DFT results

Heusler Ni₂VSn [Fm-3m] by vdW-DF3-opt2 -> lattice constant a 6.006 Å; vs experiment: a = 6.04 Å (L2_1)
Cs₂CO₃ [P2₁/c] by r²SCAN -> lattice constant a 6.174 Å, lattice constant b 10.310 Å, lattice constant c 8.211 Å, cell angle β 96.61 degrees
alpha-Sm [R-3m] by RPBE -> lattice constant a 3.715 Å, lattice constant c 26.741 Å; vs experiment: a = 3.629, c = 26.207 Å (α, 298 K)
KOH [P2₁/c] by AM05 -> lattice constant a 5.587 Å, lattice constant b 3.975 Å, lattice constant c 7.948 Å, cell angle β 111.16 degrees; vs experiment: a = 5.947 Å (77 K, neutron powder diffraction, on the paper's own axes)
LaNiO2 [P4/mmm] by DFT-LDA -> energy of formation -2.5 eV/atom
Rh₂S₃ [Pbcn], on the r2SCAN structure by DD-r2SCANH with spin-orbit coupling -> calculated band gap 0.7 eV; vs experiment: band gap 0.8 eV (300 K, thermal activation)
ordered chalcopyrite ZnSnP₂ by PBE+D3 -> energy of formation -0.2 eV/atom; vs experiment: formation enthalpy -86.6 kJ/mol
schreibersite (Fe₃P) by HSE06+D3 -> energy of formation -0.3 eV/atom; vs experiment: formation enthalpy -40 kcal/mol (298 K)